DFT results

We ran hybrid DFT (HSE06) on MgTe (No. 223) and found that its calculated band gap is 3.00 eV. As measured, MgTe (F-43m) has a band gap of 3.6 eV.
When ordered ScSe0.25S0.75 (No. 65) is calculated with DFT (r2SCAN), the calculated band gap is 0.00 eV.
We ran DFT (r2SCAN) on Ti2CN (Pmma) and found that its calculated band gap is 0.00 eV.
When ScHf2Tl2N2 (P-3m1) is calculated with DFT (r2SCAN), the calculated band gap is 0.00 eV.
We ran hybrid DFT (HSE06) on AgRhS2 (No. 166) and found that its calculated band gap is 1.69 eV.
When Lu2WO6 (P42/mnm) is calculated with r2SCANh, the calculated band gap is 3.97 eV.
We ran hybrid DFT (HSE06) on La6Sc4GaAl4BO24 (No. 120) and found that its calculated band gap is 4.72 eV.
When Cs2Ca2SbAs (Pmma) is calculated with DD-r2SCANH with spin-orbit coupling, the calculated band gap is 2.69 eV.
When CaCu2O4 (No. 68) is calculated with DFT (r2SCAN), the calculated band gap is 0.75 eV.
When BeAlVO4 (No. 91) is calculated with DFT (r2SCAN), the calculated band gap is 0.79 eV.
We ran PBE0 on Sr23BeZr4O32 (No. 8) and found that its calculated band gap is 5.94 eV.
We ran hybrid DFT (HSE06) on Tl2GaAlTe4 (No. 121) and found that its calculated band gap is 0.97 eV.
When Si6O11S2 (No. 5) is calculated with DFT (r2SCAN), the calculated band gap is 2.36 eV.
When Cs3Ga2AlTe6 (No. 119) is calculated with r2SCAN+rVV10, the calculated band gap is 0.93 eV.
When B25C6N25 (No. 8) is calculated with hybrid DFT (HSE06), the calculated band gap is 2.77 eV.
When BiGaWO6 (No. 159) is calculated with DD-r2SCANH with spin-orbit coupling, the calculated band gap is 3.60 eV.
We ran hybrid DFT (HSE06) on PtSiS (No. 29) and found that its calculated band gap is 1.84 eV.
When KLa4Zn2GeAsO5 (No. 11) is calculated with hybrid DFT (HSE06), the calculated band gap is 1.04 eV.
We ran hybrid DFT (HSE06) on MgAl2SnN4 (No. 82) and found that its calculated band gap is 3.39 eV.
We ran HSE06+D3 on CsAl3Sb2Te2 (No. 131) and found that its calculated band gap is 1.70 eV.
We ran hybrid DFT (HSE06) on LiCu3Zr2O6 (P63/mcm) and found that its calculated band gap is 3.56 eV.
When RbMgBO3 (No. 198) is calculated with hybrid DFT (HSE06), the calculated band gap is 6.21 eV.
When RaPd5 (No. 191) is calculated with DFT (PBEsol), the calculated band gap is 0.00 eV.
When 3R-CuAlO2 is calculated with r2SCANh, the calculated band gap is 3.17 eV.
We ran hybrid DFT (HSE06) on Zn4B6O12Te (No. 217) and found that its calculated band gap is 6.04 eV.
When TiO(NO3)2 (No. 44) is calculated with r2SCAN+U+rVV10, the calculated band gap is 3.10 eV.
When RbKSn2 (I41/acd) is calculated with hybrid DFT (HSE06), the calculated band gap is 1.31 eV.
We ran hybrid DFT (HSE06) on Y2Ta2O5N2 (No. 98) and found that its calculated band gap is 3.80 eV. Experimentally, Y2Ta2O5N2 (Fd-3m) has an optical gap of 2.2 eV (powder).
When ordered Ge0.5Si0.5O2 (No. 152) is calculated with hybrid DFT (HSE06), the calculated band gap is 6.55 eV.
When CsPt4InSn4 (No. 187) is calculated with r2SCAN+rVV10, the calculated band gap is 0.00 eV.
When CsLa4As2Te3 (No. 166) is calculated with DFT (r2SCAN), the calculated band gap is 0.00 eV.
When Li2TiGeO5 (P4/nmm) is calculated with hybrid DFT (HSE06), the calculated band gap is 5.56 eV.